Computed values

| Formula | Symmetry | Theory | Result | measured |
|---|---|---|---|---|
| InTe | P6₃/mmc | HSE06 | calculated band gap 1.01 eV | InTe (P63/mmc): band gap 1.8 eV (film, 2 layers, scanning tunnelling spectroscopy) |
| Sr2NiF6 | P21/c | r2SCAN+U+rVV10 | bulk modulus 87 GPa | - |